DFT results

## ZnCdAl4O8 in F-43m
MACE-MPA-0 (machine-learned potential) results
cell volume per atom: 10.3 Å3/atom

## ordered ZnSe0.75S0.25 in Cm
SevenNet-0 (machine-learned potential) results
cell volume per atom: 22.8 Å3/atom

## FeCo5 in P2/m
EAM (force field) results
cell volume per atom: 11.2 Å3/atom

## LaNiPt4 in Cmmm
PBE results
cell volume per atom: 18.1 Å3/atom

## Mn2NiZn in P4/mmm
PBE results
cell volume per atom: 13.2 Å3/atom

## HfZr2TiO8 in Cmmm
PBE results
cell volume per atom: 12.4 Å3/atom

## TiV3O8 in C2/m
PBEsol results
cell volume per atom: 9.8 Å3/atom

## SiO2 in Pna21
BKS (force field) results
remark: doubtful: it relaxed to a cell whose proportions differ from the given one's by over 8%
cell volume per atom: 14.9 Å3/atom
measured: SiO2 (P3121): volume 12.58 Å³/atom (diffraction)

## MgZnCdHgSe4 in Pm
PBE results
cell volume per atom: 27.6 Å3/atom

## AlGa2BP4 in P-42m
GFN1-xTB (tight binding) results
cell volume per atom: 19.5 Å3/atom

## NbWMo in Fmm2
PET-OMat-S (machine-learned potential) results
cell volume per atom: 16.7 Å3/atom

## CsTiCl3 in Pm-3m
PBEsol results
remark: not the ground state
cell volume per atom: 25.0 Å3/atom